Calculated properties

[HSE] HfScIr2 (P42/mmc), +3.6% uniaxial strain along [100], other dimensions held (remark: doubtful: the cells may differ in a second way, such as a distortion that only some of them made, so their differences needn't come from the stated change): D(E) averaged from about 0.4 eV below to about 0.4 eV above EF = 0.520 states/eV per atom
[rMS-RPBEl] FeGaO4 (P21/c) (remark: not the ground state): D(E) averaged from about 0.4 eV below to about 0.4 eV above EF = 0.147 states/eV per atom, spin polarization P close to the Fermi level = -85.84 %, maximum site-projected spin moment = 2.126 Bohr magnetons
[GGA-PBEsol] MnCo3 (R-3m): D(E) averaged from about 0.4 eV below to about 0.4 eV above EF = 1.663 states/eV per atom, spin polarization P close to the Fermi level = 15.69 %, maximum site-projected spin moment = 0.742 Bohr magnetons [expt.: Co0.75Mn0.25 (alloy, Fm-3m): ordered moment = 0.6 μB (for Co, average moment)]
[GGA-PBEsol] ordered Mo3As0.75P0.25 (Fm-3): D(E) averaged from about 0.4 eV below to about 0.4 eV above EF = 0.627 states/eV per atom
[GGA-PBEsol] ZrSn2 (I41/amd), on the lattice of ZrIn2: D(E) averaged from about 0.4 eV below to about 0.4 eV above EF = 0.595 states/eV per atom
[GGA-PBEsol] HfFe2Al (Pm-3m): D(E) averaged from about 0.4 eV below to about 0.4 eV above EF = 1.121 states/eV per atom, maximum site-projected spin moment = 0.165 Bohr magnetons, total-energy difference E − E(ordered Fm-3m) = 56.60 meV/atom
[r2SCAN+rVV10] MoSn3Se8 (P3m1), on the lattice of MoSn3S8 (remark: doubtful): D(E) averaged from about 0.4 eV below to about 0.4 eV above EF = 0.202 states/eV per atom
[AM05] Fe5Sn2Si (Cmmm) (remark: not the ground state): D(E) averaged from about 0.4 eV below to about 0.4 eV above EF = 1.087 states/eV per atom, spin polarization P close to the Fermi level = 10.84 %, maximum site-projected spin moment = 2.607 Bohr magnetons
[rev-vdW-DF2] SnMoS4 (Pmma), +1.6% biaxial strain in the (010) plane, other dimensions held: D(E) averaged from about 0.4 eV below to about 0.4 eV above EF = 0.362 states/eV per atom, strain energy per atom = 3.938 meV/atom, average of the two in-plane principal stresses (tension taken as positive) = 2.080 GPa
[rMS-RPBEl] Zr8In4Cd3Ga (I4/mmm): D(E) averaged from about 0.4 eV below to about 0.4 eV above EF = 0.723 states/eV per atom
[HSE] NbMo3SSe7 (P3m1), -1.6% biaxial strain in the (0001) plane: D(E) averaged from about 0.4 eV below to about 0.4 eV above EF = 0.180 states/eV per atom
[HSE] BaCuCrAs2 (I-4m2), spins parallel: D(E) averaged from about 0.4 eV below to about 0.4 eV above EF = 0.276 states/eV per atom, spin polarization P close to the Fermi level = 97.82 %, maximum site-projected spin moment = 3.361 Bohr magnetons